Calculated properties

Within PBE, NbMoS4 (P-6m2) ((0001) biaxial strain, ε = +1.5%) is found to have a density of states within about 0.2 eV of the Fermi energy of 0.441 states/eV per atom. Within PBEsol, CaCdF4 (P4/mmm) is found to have a volume per atom of 13 Å^3/atom. Si2CGe (I-42d) ((001) biaxial strain, ε = +2%) was studied in r2SCAN, where its lattice strain Δd/d0 of the (001) planes equals -1.530 %. RbAlPBr (Cc) (+1.5% biaxial strain in the (100) plane, other dimensions held) was studied in PBE+D3(BJ), where its CBM effective mass equals 0.30 m₀. LiPdAl2 (Fm-3m) was studied in PBEsol (remark: without LO-TO splitting), where its highest-frequency Γ mode without LO–TO splitting equals 434 cm⁻¹. Within r2SCAN, GeScSbSe2Te2 (I-4m2) (+2.4% axial strain along [001] at fixed cross-section) is found to have an average nearest-neighbour interatomic distance of 2.838 Å, a shortest Se nearest-neighbour distance of 2.769 Å and a longest Se–neighbour distance in the first coordination sphere of 2.895 Å. Ta2Br (C2/m) was studied in PBEsol, where its bulk modulus equals 123 GPa. SrAl2HfO6 (Imm2) ((100) biaxial strain, ε = +1%) was studied in PBE, where its longest Al–neighbour distance in the first coordination sphere equals 2.113 Å and its lattice strain Δd/d0 of the (100) planes equals -0.583 %. Within PBEsol, Pt2AgZn (Pmmm) ((100) biaxial strain, ε = -2%) is found to have a density of states within about 0.2 eV of the Fermi energy of 0.331 states/eV per atom, an avg. Fermi velocity vF of 8.129 10⁵ m/s, a strain energy per atom of 10.66 meV/atom and an average in-plane stress (tensile positive) of -5.741 GPa. Within PET-OMAD-S (machine-learned potential), a sheet of Sn2SSe (on the lattice of Pb2SSe) is found to have a softest optical mode frequency at q = 0 (negative if unstable) of 41.98 cm⁻¹. Within r2SCAN, MnAl2O4 spinel (Fd-3m) is found to have a volume per atom of 10 Å^3/atom. Within LDA, FeCoNiAl (P4mm) is found to have a density of states within about 0.2 eV of the Fermi energy of 0.873 states/eV per atom, an avg. Fermi velocity vF of 2.484 10⁵ m/s, a spin polarization near the Fermi level of -58.50 % and a largest local magnetic moment (spin contribution) of 2.913 Bohr magnetons. ordered PbS0.5Se0.5 (P3m1) was studied in GLLB-SC, where its CBM effective mass equals 0.35 m₀. Within MACE-MPA-0 (machine-learned potential), ScTaSe2Te2 (P-6m2) (remark: doubtful: it includes the strain energy of another functional's geometry) is found to have an enthalpy of formation of -0.7 eV/atom. Within PBEsol, HfVTi2O8 (Cmm2) is found to have a volume per atom of 11 Å^3/atom. In5P3Bi2 (I-4m2) was studied in SevenNet-0 (machine-learned potential) (remark: doubtful: it relaxed to a cell whose proportions differ from the given one's by over 8%), where its bulk modulus equals 41 GPa. m-ZrO2 was studied in r2SCANh, where its theoretical direct gap Eg,dir equals 5.071 eV. As measured, it has a smallest direct gap of 5.3 eV (monoclinic, electron energy loss spectroscopy). Ti4IrAg3 (P4/mmm) was studied in SCAN (remark: doubtful: it includes the strain energy of another functional's geometry), where its enthalpy of formation equals -0.2 eV/atom. HfTa3Si4 (Pmm2) was studied in r2SCAN (remark: doubtful: it includes the strain energy of another functional's geometry), where its enthalpy of formation equals -0.3 eV/atom. Within SevenNet-0 (machine-learned potential), RbZn2BO3Br2 (R32) is found to have a c44 of 5.73 GPa, a VRH Poisson's ratio of 0.323, a longitudinal sound velocity vl (polycrystalline) of 3.573 km s⁻¹, a transverse wave speed cT in a polycrystalline solid of 1.826 km s⁻¹ and a Debye temperature derived from elastic moduli of 209.4 K. Al2NP (P3m1) was studied in vdW-DF, where its volume per atom equals 16 Å^3/atom. TiVCl6 (P-31m) (+1.6% axial strain along [0001] at fixed cross-section) was studied in PBE+D3(BJ), where its density of states within about 0.2 eV of the Fermi energy equals 0.621 states/eV per atom, its spin polarization near the Fermi level equals 66.06 %, its largest local magnetic moment (spin contribution) equals 1.901 Bohr magnetons and its uniaxial normal stress (compression negative) equals 1.098 GPa. A sheet of LiFeI4 was studied in MS2, where its magnetization M equals 0.0 μB/atom. HfZrO4 (Pmmn) was studied in PBE0@PBE, where its theoretical direct gap Eg,dir equals 7.000 eV.